{"formula": "LaMg", "sg": "Pm-3m", "case": "on the lattice of LaZn", "xc": "DFT-PBE", "average DOS within approximately ±0.2 eV of the Fermi level [states/eV per atom]": 0.899, "average vF [10⁵ m/s]": 4.413}
{"formula": "AlCuPt", "sg": "P3m1", "case": "cell parameters taken from CoCuAl", "xc": "LDA (VWN)", "average DOS within approximately ±0.2 eV of the Fermi level [states/eV per atom]": 0.440}
{"formula": "PtIn", "sg": "Pm-3m", "xc": "PW91", "average DOS within approximately ±0.2 eV of the Fermi level [states/eV per atom]": 0.385, "average vF [10⁵ m/s]": 9.658}
{"formula": "GaAgOS", "sg": "P3m1", "xc": "DFT-PBEsol", "average DOS within approximately ±0.2 eV of the Fermi level [states/eV per atom]": 0.388}
{"formula": "WTiO5", "sg": "Amm2", "case": "biaxially strained by +1.2% in the (010) plane", "xc": "DFT-r2SCAN", "average DOS within approximately ±0.2 eV of the Fermi level [states/eV per atom]": 0.054, "strain energy [meV atom⁻¹]": 5.549, "half-trace of the in-plane stress tensor (compression negative) [GPa]": 5.578}
{"formula": "Ni2PtIrSi4", "sg": "Pm", "case": "+0.5% axial strain in the [001] direction", "xc": "DFT-r2SCAN", "average DOS within approximately ±0.2 eV of the Fermi level [states/eV per atom]": 0.259, "strain energy [meV atom⁻¹]": 0.239, "applied uniaxial stress (σ > 0 for tension) [GPa]": 1.041}
{"formula": "PbSiGe2", "sg": "Pmm2", "xc": "DFT (LDA)", "average DOS within approximately ±0.2 eV of the Fermi level [states/eV per atom]": 0.042}
{"formula": "Pd2BaSb2", "sg": "P4/mmm", "case": "biaxially strained by +2% in the (001) plane", "xc": "DFT (LDA)", "average DOS within approximately ±0.2 eV of the Fermi level [states/eV per atom]": 0.360}
{"formula": "Sn2CGe", "sg": "Pmn21", "xc": "DFT-PBEsol", "average DOS within approximately ±0.2 eV of the Fermi level [states/eV per atom]": 0.091}
{"formula": "W2NbCN2", "sg": "C2", "case": "[100]–[010] shear strain: +0.75%", "xc": "DFT-PBEsol", "average DOS within approximately ±0.2 eV of the Fermi level [states/eV per atom]": 0.299, "strain energy [meV atom⁻¹]": 0.417, "shear stress component [GPa]": 1.733}
{"formula": "NiRuSi4", "sg": "R-3m", "xc": "SCAN", "average DOS within approximately ±0.2 eV of the Fermi level [states/eV per atom]": 0.325}
{"formula": "rock-salt niobium(IV) carbide", "sg": "Fm-3m", "case": "biaxially strained by +2.4% in the (001) plane", "xc": "DFT-r2SCAN", "average DOS within approximately ±0.2 eV of the Fermi level [states/eV per atom]": 0.374, "average vF [10⁵ m/s]": 8.102, "strain energy [meV atom⁻¹]": 27.95, "half-trace of the in-plane stress tensor (compression negative) [GPa]": 15.90}
{"formula": "WC-type niobium(III) nitride", "case": "pressure: 3 GPa", "xc": "DFT-PBEsol", "average DOS within approximately ±0.2 eV of the Fermi level [states/eV per atom]": 0.118}
{"formula": "IrPtSi", "sg": "F-43m", "xc": "DFT (LDA)", "average DOS within approximately ±0.2 eV of the Fermi level [states/eV per atom]": 0.297, "average vF [10⁵ m/s]": 10.46}
{"formula": "LaYPt4Si4", "sg": "Cmmm", "xc": "optB88-vdW", "average DOS within approximately ±0.2 eV of the Fermi level [states/eV per atom]": 0.365}
{"formula": "LaPbAlNbO6", "sg": "F-43m", "case": "-1% biaxial strain in the (111) plane", "xc": "vdW-DF-cx", "average DOS within approximately ±0.2 eV of the Fermi level [states/eV per atom]": 0.497}
{"formula": "N2OCl", "sg": "R-3m", "xc": "rev-vdW-DF2", "average DOS within approximately ±0.2 eV of the Fermi level [states/eV per atom]": 0.597}
{"formula": "ε-SnAg3", "sg": "Pmmn", "case": "biaxially strained by +4.5% in the (010) plane", "xc": "DFT (LDA)", "average DOS within approximately ±0.2 eV of the Fermi level [states/eV per atom]": 0.288}
{"formula": "Pd2SeTe", "sg": "P-6m2", "xc": "DFT-PBEsol", "average DOS within approximately ±0.2 eV of the Fermi level [states/eV per atom]": 0.546}
{"formula": "shandite Sn2Ni3S2", "case": "pressure: 5 GPa", "xc": "DFT-PBE", "average DOS within approximately ±0.2 eV of the Fermi level [states/eV per atom]": 0.477}
{"formula": "NbZrPbSnO6", "sg": "Imm2", "case": "-1.5% axial strain in the [100] direction", "xc": "DFT-r2SCAN", "average DOS within approximately ±0.2 eV of the Fermi level [states/eV per atom]": 0.231, "strain energy [meV atom⁻¹]": 0.748, "applied uniaxial stress (σ > 0 for tension) [GPa]": -0.991}
{"formula": "MgLi2Sb", "sg": "P4/mmm", "xc": "DFT-PBEsol", "average DOS within approximately ±0.2 eV of the Fermi level [states/eV per atom]": 0.213, "average vF [10⁵ m/s]": 8.214}
{"formula": "SrFeSiO2", "sg": "P4/mmm", "xc": "DFT-PBEsol", "average DOS within approximately ±0.2 eV of the Fermi level [states/eV per atom]": 0.546, "spin polarization near EF [%]": -25.49, "largest on-site spin moment [Bohr magnetons]": 2.362}
{"formula": "Cu2AuAsSe4", "sg": "P-42m", "case": "cell parameters taken from AuCu2AsS4", "xc": "PW91", "average DOS within approximately ±0.2 eV of the Fermi level [states/eV per atom]": 0.396}
{"formula": "Ag2YTm", "sg": "Fm-3m", "case": "biaxially strained by -1.5% in the (111) plane", "xc": "PW91", "average DOS within approximately ±0.2 eV of the Fermi level [states/eV per atom]": 3.494, "average vF [10⁵ m/s]": 1.067, "spin polarization near EF [%]": -81.56, "largest on-site spin moment [Bohr magnetons]": 1.280}
{"formula": "ZrFe2BaO6", "sg": "P4/mmm", "xc": "rSCAN", "average DOS within approximately ±0.2 eV of the Fermi level [states/eV per atom]": 0.460, "spin polarization near EF [%]": -62.69, "largest on-site spin moment [Bohr magnetons]": 3.478}
{"formula": "NbTiGe2", "sg": "Cmmm", "xc": "DFT-PBE", "average DOS within approximately ±0.2 eV of the Fermi level [states/eV per atom]": 0.523}
{"formula": "AlB3N2Sb2", "sg": "P3m1", "xc": "DFT-r2SCAN", "average DOS within approximately ±0.2 eV of the Fermi level [states/eV per atom]": 0.133}
{"formula": "Zn3Mn", "sg": "Pm-3m", "case": "cell parameters taken from MnNi3", "xc": "DFT-PBEsol", "average DOS within approximately ±0.2 eV of the Fermi level [states/eV per atom]": 0.348, "average vF [10⁵ m/s]": 4.360, "spin polarization near EF [%]": 5.48, "largest on-site spin moment [Bohr magnetons]": 1.518, "experiment": "unstrained Zn3Mn (α): ordered moment 2.5 μB (for Mn, neutron diffraction)"}
{"formula": "hcp nickel", "xc": "DFT (LDA)", "average DOS within approximately ±0.2 eV of the Fermi level [states/eV per atom]": 1.970, "spin polarization near EF [%]": -82.20, "largest on-site spin moment [Bohr magnetons]": 0.642, "experiment": "Ni (Fm-3m): ordered moment 0.6 μB (for Ni, reduced to saturation at 0 K)"}
{"formula": "TiHfC2", "sg": "R-3m", "case": "biaxially strained by -2.25% in the (0001) plane", "xc": "vdW-DF-cx", "average DOS within approximately ±0.2 eV of the Fermi level [states/eV per atom]": 0.147}
{"formula": "Al2CuPt", "sg": "P2/m", "xc": "DFT-PBEsol", "average DOS within approximately ±0.2 eV of the Fermi level [states/eV per atom]": 0.322, "average vF [10⁵ m/s]": 7.379}